Computed values

Task: estimate the DFT (r2SCAN) result for Cs3 F11 Pb2 (space group I4/mmm).
Answer: volume 22.5 Å³/atom

Task: estimate the DFT (r2SCAN) result for LaNi2Al3 (space group Cmcm).
Answer: volume 17.4 Å³/atom
In the lab, LaNi2Al3 (Cmcm) shows a volume of 17.06 Å³/atom (diffraction).

Task: estimate the DFT (r2SCAN) result for Cr2 Te4 Tl1 (space group Fd-3m).
Answer: volume 30.4 Å³/atom

Q: What does r²SCAN+D3 give for Na$_2$(OH)$_2$·H$_2$O (space group Amm2)?
A: The volume is 8.7 Å³/atom.

Task: estimate the DFT (PBE) result for Bi3 Gd1 Li5 (space group R-3m).
Answer: volume 23.8 Å³/atom

Task: estimate the optB86b-vdW result for I6 O1 P2 S1 (space group P1).
Answer: volume 37.8 Å³/atom

Q: What does DFT (PBE) give for Al4CO4 (space group Cmc21)?
A: The volume is 12.7 Å³/atom.
When it is measured, the volume is 12.46 Å³/atom (diffraction).

Task: estimate the r²SCANh result for Au1 K1 O2 (space group Pmmm).
Answer: volume 15.8 Å³/atom
Experiment gives Au1 K1 O2 (Pmmm) a volume of 15.75 Å³/atom (diffraction).

Q: What does r²SCAN+U give for MnSiO4 (space group Cmmm)?
A: The volume is 8.5 Å³/atom.

Task: estimate the DFT (r2SCAN) result for ScRh3B (space group P63/mmc) (no spin).
Answer: volume 14.1 Å³/atom
In experiments on ScRh3B (Pm-3m), the volume is 13.56 Å³/atom (diffraction).

Task: estimate the r²SCAN+rVV10 result for perovskite LuNiO$_3$ (space group Pnma).
Answer: volume 10.1 Å³/atom
Experiment gives LuNiO3 (P21/c) a volume of 10.31 Å³/atom (diffraction).

Task: estimate the r²SCANh result for Zn2Si2AsP3 (space group Pc).
Answer: volume 19.5 Å³/atom

Task: estimate the DFT (r2SCAN) result for defect chalcopyrite HgAl$_2$Te$_4$.
Answer: volume 33.0 Å³/atom

Q: What does DFT (r2SCAN) give for Br4 Cl2 Li2 Zr1 (space group C2/m)?
A: The volume is 27.0 Å³/atom.

Task: estimate the r²SCAN+rVV10 result for H3 K1 Li2 O3 (space group P2$_1$/m).
Answer: volume 9.2 Å³/atom

Q: What does r²SCAN+rVV10 give for H2 Mn1 O2 (space group P2$_1$2$_1$2$_1$)?
A: The volume is 11.0 Å³/atom.
Measurements on H2 Mn1 O2 (P-3m1) find a volume of 8.20 Å³/atom (300 K, diffraction).

Q: What does r²SCAN+D4 give for Br2 Ge1 H2 (space group C2/c)?
A: The volume is 24.0 Å³/atom.

Task: estimate the DFT (r2SCAN) result for Mo3Si2N6 (space group P-3m1).
Answer: volume 10.3 Å³/atom

Q: What does hybrid DFT (HSE06) give for ordered Sr$_{0.8}$Ca$_{0.2}$O (space group I4/m)?
A: The volume is 16.5 Å³/atom.

Task: estimate the DFT (r2SCAN) result for Mn2 Mo1 O5 (space group I4$_1$/amd).
Answer: volume 13.8 Å³/atom

Task: estimate the DFT (r2SCAN) result for Li3BaCd (space group Cm).
Answer: volume 28.6 Å³/atom

Q: What does DFT (r2SCAN) give for Cu4 Rb3 Se8 (space group P4/m)?
A: The volume is 29.8 Å³/atom.

Task: estimate the DFT (r2SCAN) result for Cu5Be3Zn2 (space group P4/mmm).
Answer: volume 10.7 Å³/atom

Q: What does DFT (r2SCAN) give for B3 Ta1 (space group P-62m)?
A: The volume is 8.5 Å³/atom.

Task: estimate the DFT (r2SCAN) result for Ca2 Cu1 Mn1 Si2 (space group P-4m2).
Answer: volume 20.0 Å³/atom

Task: estimate the DFT (PBE) result for P1 Si1 V6 (space group Pm-3).
Answer: volume 12.7 Å³/atom

Q: What does DFT (r2SCAN) give for GdPt5 (space group P6/mmm)?
A: The volume is 18.1 Å³/atom.

Q: What does DFT (r2SCAN) give for Zr3Au2Al (space group Fd-3m)?
A: The volume is 19.7 Å³/atom.

Q: What does r²SCAN+U give for Th2S3-type Ti$_2$O$_3$?
A: The volume is 9.2 Å³/atom.
When Ti2O3 (R-3c) is measured, the volume is 10.44 Å³/atom (diffraction).

Q: What does r²SCAN+U give for Cs1 F3 Fe1 (space group I4/mcm)?
A: The volume is 15.7 Å³/atom.
In the lab, Cs1 F3 Fe1 (P63/mmc) shows a volume of 16.31 Å³/atom (diffraction).

Q: What does DFT (r2SCAN) give for Ag1 Hg1 Li1 O2 (space group Cc)?
A: The volume is 15.6 Å³/atom.

Q: What does DFT (r2SCAN) give for Rh1 Zr1 (space group Cmcm)?
A: The volume is 18.0 Å³/atom.
As measured, Rh1 Zr1 (Pm-3m) has a volume of 17.89 Å³/atom (diffraction).